According to GGA-PBE, trigonal Hg$_{2}$GaAlO$_{4}$ in P$\bar{3}$m1 has a volume of 13.2 Å³ per atom.
According to GGA-PBEsol, trigonal Nb$_{4}$V$_{2}$C$_{3}$N$_{3}$ in P3m1 (+2% biaxial strain in the (11-20) plane) has a volume of 10.3 Å³ per atom.
At the PET-MAD-S 1.6 (machine-learned potential) level, rhombohedral Li$_{2}$TaNbO$_{6}$ in R3 shows a volume of 10.5 Å³ per atom.
According to PBE+D3(BJ), rhombohedral Hg$_{2}$SSe in R3m has a volume of 27.7 Å³ per atom.
According to GGA-PBEsol, ScLaBiFeO6 in R3 (+2.4% biaxial strain in the (0001) plane) has a volume of 13.1 Å³ per atom.
According to MACE-MPA-0+D3(BJ) (machine-learned potential), anti-Ruddlesden-Popper Ca$_{4}$Sb$_{2}$O in I4/mmm has a volume of 25.1 Å³ per atom. When it is measured, the volume is 25.53 Å³/atom (diffraction).
According to rVV10, trigonal BAl$_{5}$N$_{5}$As in P3m1 has a volume of 12.0 Å³ per atom.
At the PET-OMat-S+D3(BJ) (machine-learned potential) level, monoclinic TaNb$_{2}$VO$_{10}$ in Pm (+2.4% uniaxial strain along [010]) shows a volume of 14.0 Å³ per atom.
At the GGA-PBE level, ScMo2Cr in P2/m (-1% biaxial strain in the (100) plane) shows a volume of 15.7 Å³ per atom.
According to r²SCAN+rVV10, monoclinic Sr$_{3}$Nb$_{2}$S$_{7}$ in C2/m (at 1 GPa) has a volume of 23.2 Å³ per atom.
At the PBE+D3(BJ) level, Bi6Te5Se in P3m1 (+1% uniaxial strain along [1-100]) shows a volume of 33.0 Å³ per atom.
At the SevenNet-l3i5 (machine-learned potential) level, AuInTe2 in R-3m shows a volume of 27.5 Å³ per atom.